{"formula": "orthorhombic GeSi₂", "sg": "Imm2, #44", "xc": "DFT-r2SCAN", "a-axis length [angstrom]": 3.897, "unit-cell edge length b [angstrom]": 11.68, "unit-cell parameter c [angstrom]": 5.506, "density [g/cm^3]": 3.412, "average nearest-neighbor distance ⟨d_NN⟩ [angstrom]": 2.369}
{"formula": "monoclinic Ag₂GeO₂", "sg": "C2/c, #15", "xc": "DFT-PBEsol", "electron band mass [m_0]": 0.89}
{"formula": "CdHg4Se5", "sg": "Imm2", "xc": "SevenNet-l3i5 (machine-learned potential)", "remark": "without LO-TO splitting", "highest-frequency Γ mode without LO–TO splitting [1/cm]": 172}
{"formula": "NbWAl10", "sg": "P312", "case": "-0.75% biaxial strain in the (0001) plane", "xc": "DFT-PBE", "volume per atom [Å³/atom]": 16}
{"formula": "NbSi2C2Sn", "sg": "P3m1", "xc": "DFT-PBEsol", "formation energy from the elements [eV/atom]": 0.4}
{"formula": "trigonal Al₃AuCo", "sg": "P3m1, #156", "case": "uniaxial [0001] strain of +2%", "xc": "DFT (LDA)", "mean density of states in a window of roughly ±0.2 eV centred on E_F [states/eV per atom]": 0.225, "E_strain [meV atom⁻¹]": 4.232, "stress along the uniaxial loading direction (positive for tension) [GPa]": 4.559}
{"formula": "rhombohedral MoV₂TaO₆", "sg": "R3, #146", "xc": "DFT-PBE", "remark": "doubtful", "volume per atom [Å³/atom]": 11}
{"formula": "orthorhombic TaLiO₃", "sg": "Cmcm, #63", "xc": "DFT-PBE", "remark": "without LO-TO splitting", "highest-frequency Γ mode without LO–TO splitting [1/cm]": 860}
{"formula": "Pt2GeSi", "sg": "Pmn21", "case": "-1.5% biaxial strain in the (001) plane", "xc": "DFT-PBE", "maximum distance from Si to its first-shell neighbors [angstrom]": 2.612, "lattice strain perpendicular to the (001) planes [%]": 1.559}
{"formula": "CuPt-ordered In2SbAs", "sg": "R3m", "case": "+1.2% biaxial strain in the (0001) plane", "xc": "PET-OMat-S (machine-learned potential)", "E_strain [meV atom⁻¹]": 2.828, "half-trace of the in-plane stress tensor (compression negative) [GPa]": 1.083}
{"formula": "Sn₃Ge₅S₄Se₄", "case": "two-dimensional structure, under an in-plane biaxial strain of +3%", "xc": "DFT-PBEsol", "remark": "doubtful", "ionization energy [eV]": 5.0}
{"formula": "tetragonal NbTiCN", "sg": "P4/mmm, #123", "case": "in the ZrNbCN lattice", "xc": "DFT-r2SCAN", "mean density of states in a window of roughly ±0.2 eV centred on E_F [states/eV per atom]": 0.425, "average band velocity magnitude at E_F [10⁵ m/s]": 6.799}
{"formula": "rhombohedral TaVC₂", "sg": "R3̄m, #166", "case": "(101̄0) plane strained biaxially by +1%", "xc": "DFT-PBE", "mean density of states in a window of roughly ±0.2 eV centred on E_F [states/eV per atom]": 0.430, "average band velocity magnitude at E_F [10⁵ m/s]": 4.657, "E_strain [meV atom⁻¹]": 3.616, "half-trace of the in-plane stress tensor (compression negative) [GPa]": 6.250}
{"formula": "orthorhombic TiLa₂O₅", "sg": "Pnma, #62", "case": "uniaxial [100] strain of +1.6%", "xc": "PET-OMat-S+D3(BJ) (machine-learned potential)", "volume per atom [Å³/atom]": 15, "expt.": "unstrained TiLa2O5 (Pnma): volume = 15.46 Å³/atom (293 K, diffraction)"}
{"formula": "orthorhombic NiFe₅", "sg": "Cmmm, #65", "case": "(001) plane strained biaxially by +0.75%", "xc": "DFT-PBE", "a-axis length [angstrom]": 4.073, "unit-cell edge length b [angstrom]": 8.710, "unit-cell parameter c [angstrom]": 4.023, "density [g/cm^3]": 7.863, "average nearest-neighbor distance ⟨d_NN⟩ [angstrom]": 2.479, "minimum first-shell distance around Ni [angstrom]": 2.484}
{"formula": "tetragonal ZrHfN₂", "sg": "P4/mmm, #123", "case": "(001) plane strained biaxially by +2%", "xc": "DFT-PBEsol", "lattice strain perpendicular to the (001) planes [%]": -0.655}
{"formula": "tetragonal AlIrBi₂O₆", "sg": "P4/mmm, #123", "xc": "vdW-DF-cx", "mean density of states in a window of roughly ±0.2 eV centred on E_F [states/eV per atom]": 0.266}
{"formula": "Sr2ZnN2", "sg": "I4/mmm", "case": "-1% biaxial strain in the (001) plane", "xc": "PET-MAD-S 1.6 (machine-learned potential)", "volume per atom [Å³/atom]": 19, "expt.": "unstrained Sr2ZnN2 (I4/mmm): volume = 19.24 Å³/atom (diffraction)"}
{"formula": "cubic TiHf₃O₈", "sg": "P4̄3m, #215", "xc": "CHGNet 0.3.0 (machine-learned potential)", "volume per atom [Å³/atom]": 11}
{"formula": "monoclinic Ti₃LaSi₄", "sg": "Pm, #6", "xc": "revTPSS", "mean density of states in a window of roughly ±0.2 eV centred on E_F [states/eV per atom]": 0.557}
{"formula": "monoclinic Sn₄Se₅S₃", "sg": "Cm, #8", "case": "uniaxial [100] strain of -0.5%", "xc": "PET-OMat-S+D3(BJ) (machine-learned potential)", "E_strain [meV atom⁻¹]": 0.117, "stress along the uniaxial loading direction (positive for tension) [GPa]": -0.316}
{"formula": "monoclinic InScN₂", "sg": "C2/m, #12", "xc": "MACE-MPA-0 (machine-learned potential)", "incompressibility [GPa]": 175}
{"formula": "rhombohedral SnZnO₃", "sg": "R32, #155", "case": "R3 starting geometry", "xc": "DFT-PBEsol", "lowest zone-center optical phonon frequency (negative if imaginary) [1/cm]": 99.46}
{"formula": "tetragonal ZrHfSrBaO₆", "sg": "P4/nmm, #129", "xc": "DFT-r2SCAN", "formation energy from the elements [eV/atom]": -3.6}
{"formula": "fluorite-type SiO₂", "xc": "SevenNet-0 (machine-learned potential)", "volume per atom [Å³/atom]": 8, "expt.": "SiO2 (P3221): volume = 13.03 Å³/atom (diffraction)"}
{"formula": "monoclinic MoPtSe₂Te₂", "sg": "Pm, #6", "xc": "r2SCAN+rVV10", "formation energy from the elements [eV/atom]": -0.2}
{"formula": "tetragonal ZrHfBa₂O₆", "sg": "P4/mmm, #123", "xc": "GLLB-SC", "calculated energy gap [eV]": 6.3}
{"formula": "orthorhombic TaWSi₄", "sg": "Cmmm, #65", "xc": "DFT-PBE", "formation energy from the elements [eV/atom]": -0.4}
{"formula": "A-type Y₂O₃", "sg": "P3̄m1, #164", "case": "(0001)-plane biaxial strain: +1%, cell clamped out of plane", "xc": "DFT-PBE", "electron band mass [m_0]": 0.80}
{"formula": "rhombohedral In₄PAsSb₂", "sg": "R3m, #160", "case": "(0001) plane strained biaxially by +2%", "xc": "r2SCAN+rVV10", "remark": "doubtful", "mean density of states in a window of roughly ±0.2 eV centred on E_F [states/eV per atom]": 0.026}
{"formula": "monoclinic Mo₃WS₃Te₅", "sg": "Pm, #6", "case": "(001) plane strained biaxially by -0.8%", "xc": "rev-vdW-DF2", "a-axis length [angstrom]": 5.783, "unit-cell edge length b [angstrom]": 3.366, "unit-cell parameter c [angstrom]": 14.01, "density [g/cm^3]": 7.350, "average nearest-neighbor distance ⟨d_NN⟩ [angstrom]": 2.537, "minimum first-shell distance around Mo [angstrom]": 2.411}
{"formula": "rhombohedral HfLi₈O₆", "sg": "R3̄, #148", "xc": "DFT-PBE", "volume per atom [Å³/atom]": 9}